Ga₂PAs (space group P3m1), +1.6% equibiaxial strain in (0001); GFN1-xTB (tight binding); lowest optical phonon frequency at Γ (imaginary shown as negative) 59.05 cm⁻¹
MgZnO₂ (space group P3m1), biaxially strained by -3% in the (101̄0) plane, cell otherwise fixed; r2SCAN+D4; average electron effective mass 0.35 m_0
high quartz (SiO₂), 6 GPa; PBE+D3; theoretical band-gap energy 5.8 eV [observed: SiO2 (quartz, P3121) at ambient pressure: band gap = 9.0 eV (approximate)]
KAlH4 (space group I-4m2); MACE-MPA-0 (machine-learned potential); atomic volume 16 Å³/atom [observed: KAlH4 (I41/a): volume = 15.62 Å³/atom (diffraction)]
wurtzite SiC, +1.5% equibiaxial strain in (0001); DFT-PBE; atomic volume 11 Å³/atom [observed: unstrained SiC (P63mc): volume = 10.34 Å³/atom (diffraction)]
CoPtAl₂ (space group P4/mmm), -1% equibiaxial strain in (001); optB86b-vdW; magnetic moment per atom 0.2 μ_B/atom
Ga₅AlN₆ (space group Cm), +0.8% equibiaxial strain in (001); DFT-PBEsol; atomic volume 11 Å³/atom
La₂Si₂O₇ (space group P2₁/m), biaxially strained by +1.5% in the (001) plane, cell otherwise fixed; DFT-PBEsol (remark: doubtful: two programs disagree under PBEsol); average electron effective mass 0.77 m_0
δ-TaN (space group Fm-3m); DFT-PBE; bulk modulus B 334 GPa [observed: TaN (phase not stated): bulk modulus = 288 GPa]
SnC₃O₈ (space group C2); MACE-MPA-0 (machine-learned potential); lowest optical phonon frequency at Γ (imaginary shown as negative) 116.9 cm⁻¹
PbSe, 2D sheet; DFT-PBE (remark: doubtful); E_vac − E_CBM 4.5 eV
Sc₈AlInN₁₀ (space group P4/m), under +1.5% shear between [110] and [001]; DFT-PBEsol (remark: doubtful); average electron effective mass 0.36 m_0
LaGaO₃ (space group Imma), +1.5% [001] uniaxial strain, lateral dimensions fixed; PBE+D3 (remark: doubtful); harmonic average of the effective mass of holes over crystal directions 1.525 m_0
columbite TiO₂, -2% axial strain in the [010] direction; DFT (LDA); theoretical minimum direct band gap 2.502 eV [observed: unstrained TiO2 (anatase, I41/amd): smallest direct gap = 3.5 eV]
CdZn2S3 (space group R3), -1% biaxial strain in the (0001) plane; HSE06@PBE; theoretical minimum direct band gap 2.606 eV
ZrSi2O6 (space group C222), at 3 GPa; DFT-PBEsol; cell parameter a 5.142 Å; lattice parameter b 9.783 Å; c lattice constant 5.969 Å; density 2.692 g cm⁻³; ⟨dNN⟩ 1.649 Å; Zr-site bond length averaged over the 4 nearest neighbours 1.936 Å
TiSSe, 2D sheet; DFT-r2SCAN; N(E) within ~0.2 eV of EF 0.168 states/eV per atom
La₂YAl₃O₉ (space group P3̄m1); AM05; average electron effective mass 0.51 m_0
Si₂N₂O (space group Cmc2₁), +2% axial strain in the [001] direction; GW (G0W0 from PBE); theoretical minimum direct band gap 6.908 eV
VRuNb2O8 (space group Immm), +1% biaxial strain in the (001) plane; DFT-PBEsol (remark: doubtful); magnetic moment per atom 0.0 μ_B/atom
TiVSi2 (space group Pmmm), +3.6% shear strain between [100] and [010]; DFT-PBE; theoretical band-gap energy 0.0 eV
HfTi₇Si₈ (space group Pmmm); DFT-PBE; N(E) within ~0.4 eV of EF 0.586 states/eV per atom
AuCu3-type YSn₃ (space group Pm3̄m), -1.2% axial strain in the [111] direction; DFT-r2SCAN (remark: without LO-TO splitting); highest-frequency Γ mode without LO–TO splitting 152 cm⁻¹
CsLi₃S₂ (space group P3̄m1), biaxially strained by +2% in the (0001) plane, cell otherwise fixed; DFT-r2SCAN; ⟨dNN⟩ 2.513 Å; shortest S nearest-neighbour distance 2.231 Å; maximum first-shell bond length around sulfur 2.231 Å
gamma-TiH (space group P4₂/mmc), -1.2% equibiaxial strain in (001); DFT-PBEsol; lowest optical phonon frequency at Γ (imaginary shown as negative) 195.1 cm⁻¹
open-framework Si (Si24) (space group Cmcm), -0.75% biaxial strain in the (001) plane; DFT-PBEsol; theoretical minimum direct band gap 0.496 eV [observed: unstrained Si (Cmcm): smallest direct gap = 1.51 eV (single crystal, optical absorption)]
K2AgRuF6 (space group Fm-3m); DFT-PBE; magnetic moment per atom 0.1 μ_B/atom
ZrTi2O6 (space group C2); CHGNet 0.3.0 (machine-learned potential); atomic volume 22 Å³/atom
Hg₂MoO₄ (space group I4/mmm); DFT-PBE; atomic volume 15 Å³/atom
Pt₄SiGe₃ (space group Pm), -2.4% equibiaxial strain in (001); DFT-PBE; maximum first-shell bond length around silicon 2.578 Å; out-of-plane strain normal to (001) 4.136 %
rocksalt LiBr (space group Fm3̄m); DFT-HSE06; theoretical minimum direct band gap 5.999 eV [observed: band gap = 7.6 eV (NaCl structure)]
RuCoNi (space group P2₁/m); SCAN; magnetic moment per atom 0.8 μ_B/atom